First-principles data

| Crystal | Symmetry | Case | Functional | Calculated smallest direct gap [eV] | observed |
|---|---|---|---|---|---|
| BaGeAs2 | I-42d | - | HSE | 1.183 | - |
| CuLi5O4 | - | (100) film, about 10 Å thick (on the ordered crystal's own axes), with Na for the outermost Li | rev-vdW-DF2 | 1.237 | - |
| (010) monoclinic Al3As4In2P surface | Cm | 8.2 Å film | HSE | 1.870 | - |
| NaLiZnSe2 | C2/m | (001) surface, 7.9 Å film | HSE | 2.763 | - |
| YWN3 | C2/m | - | r²SCAN+SOC | 1.037 | - |
| (110) tetragonal CaN2Si surface | I-42d | 7.4 Å film | r²SCAN | 3.107 | bulk CaN2Si (Pbca): optical gap = 4.5 eV (at an unstated temperature, by diffuse reflectance) |
| Cs2Ga2As2O | C2/m | (110) surface, 11.4 Å film | HISS+SOC | 2.234 | - |
| (101) tetragonal GeTe4Zn2 surface | I-42m | 21.3 Å film | GGA-PBEsol | 0.779 | - |
| (010) orthorhombic HgTe3Zn2 surface | Imm2 | 13.2 Å film | HSE | 1.747 | - |
| SrSiAs2O8 | C2/m | - | HSEsol | 5.595 | - |
| As | P-3m1 | sheet, 1 layer | PBEsol+D3(BJ) | 2.133 | bulk As (orthorhombic, Cmce): band gap = 0.3 eV (approximate, electrical gap, conductivity vs temperature) |
| ScBiO3 | P21/c | (001) surface, 7.5 Å film | HISS | 5.137 | - |